Simulation summary

tetragonal Hf-Ti-Os compound HfTiOs₂ in P4/mmm
functional: r²SCAN
enthalpy of formation: -0.74 eV per atom

matlockite-type barium hydride chloride
functional: rev-vdW-DF2
enthalpy of formation: -1.76 eV per atom

Hg2GeSe2S2 in P21
functional: r²SCAN
enthalpy of formation: -0.29 eV per atom

trigonal sodium strontium lanthanum iodide (NaSrLaI₆) in P3̄1c
functional: r²SCAN
enthalpy of formation: -1.74 eV per atom

trigonal magnesium indium nitride (Mg₄In₃N) in P3̄m1
functional: r²SCAN
enthalpy of formation: -0.34 eV per atom

trigonal InBi₂PSe₃ in P3m1
functional: rev-vdW-DF2
enthalpy of formation: -0.30 eV per atom

orthorhombic Rb-Au compound Rb₃Au₇ in Cmmm
functional: r2SCAN+rVV10
enthalpy of formation: -0.25 eV per atom

rhombohedral Pt-Al compound Pt₃Al in R3̄c
functional: r²SCAN
enthalpy of formation: -0.72 eV per atom
observed: Pt3Al (P4/mbm): formation enthalpy = -280 kJ/mol, or -0.7255 eV/atom (quoted from the de Boer 1988 and Pretorius 1991 compilations)

triclinic lithium magnesium fluoride (LiMgF₃) in P1̄
functional: r²SCAN
enthalpy of formation: -3.54 eV per atom

tetragonal platinum aluminum phosphide (Pt₅AlP) in P4/mmm
functional: r²SCAN
enthalpy of formation: -0.66 eV per atom

tetragonal sodium silver bromide (NaAgBr₂) in P4/mmm
functional: r²SCAN
enthalpy of formation: -1.12 eV per atom

Ba3CdNb2O9 in P-3m1
functional: r²SCAN
enthalpy of formation: -2.97 eV per atom

cubic thorium nickel antimonide (Th₃Ni₃Sb₄) in I4̄3d
functional: r²SCAN
enthalpy of formation: -1.00 eV per atom

tetragonal Li₂GeN₂ in I4̄2d
functional: r²SCAN
enthalpy of formation: -0.57 eV per atom

trigonal yttrium scandium silicide (Y₄ScSi₃) in P3̄1m
functional: r²SCAN
enthalpy of formation: -0.79 eV per atom

Na2BeSe2 in Ibam
functional: r2SCAN+rVV10
enthalpy of formation: -1.15 eV per atom

trigonal Zr-Re-Os compound Zr₃Re₄Os₅ in P3m1
functional: r²SCAN
enthalpy of formation: -0.20 eV per atom

rhombohedral RbCON in R3̄c
functional: r²SCAN
enthalpy of formation: -1.11 eV per atom

KLaTiO4 in P4/nmm
functional: r²SCAN
enthalpy of formation: -3.27 eV per atom

Tl2Ni3S4 in Fmmm
functional: r²SCAN
enthalpy of formation: -0.48 eV per atom

hexagonal strontium magnesium copper phosphide (Sr₂Mg₂CuP₃) in P6₃/mmc
functional: r²SCAN
enthalpy of formation: -1.07 eV per atom

LiGaH4 in I-4
functional: r²SCAN
enthalpy of formation: -0.14 eV per atom

rhombohedral Y-Rh-Zn compound Y₂Rh₉Zn₈ in R3̄m
functional: r²SCAN
enthalpy of formation: -0.44 eV per atom

trigonal Li-Cu compound LiCu₂ in P3̄m1
functional: optB86b-vdW
enthalpy of formation: 0.00 eV per atom